Computed values

crystal	symmetry	case	experimental value	functional	average volume per atom [Å³ per atom]
rhombohedral Be1 Cd3 Se4	R3m, rhombohedral	-	-	DFT-HSE06	25.9
rhombohedral La1 Lu1 O2	R-3m, rhombohedral	-	-	DFT-r2SCAN	15.0
CaAg	Cmcm	-	volume 27.05 Å³/atom (diffraction)	MACE-MPA-0 (machine-learned potential)	27.4
tetragonal Ag1 As1 Cd1 S4	I-4, tetragonal	-	-	DFT-PBEsol	21.9
monoclinic At2 Zn1	C2/c, monoclinic	-	-	PET-MAD-S 1.6+D3(BJ) (machine-learned potential)	39.2
rhombohedral Na1 O6 Sc1 Ti2	R3, rhombohedral	-	-	DFT-PBEsol	10.8
Ti2CGe MAX phase	P63/mmc	-	-	DFT-r2SCAN	13.3
cubic F6 Hf1 V1	Fm-3m, cubic	-	volume 16.25 Å³/atom (diffraction)	SevenNet-l3i5 (machine-learned potential)	17.5
Cd4HgTe5	R3m	at 8 GPa	-	AM05	30.4
cubic ordered Mg₀.₇₅Cd₀.₂₅Te	P-43m, cubic	-1.5% uniaxial strain along [111]	-	DFT-r2SCAN	33.9
trigonal C4 Nb1 Si2 Ta1	P3m1, trigonal	-	-	r²SCAN+SOC	12.3
tetragonal In1 Sn1 Zr2	P4/mmm, tetragonal	-	-	SG4	21.5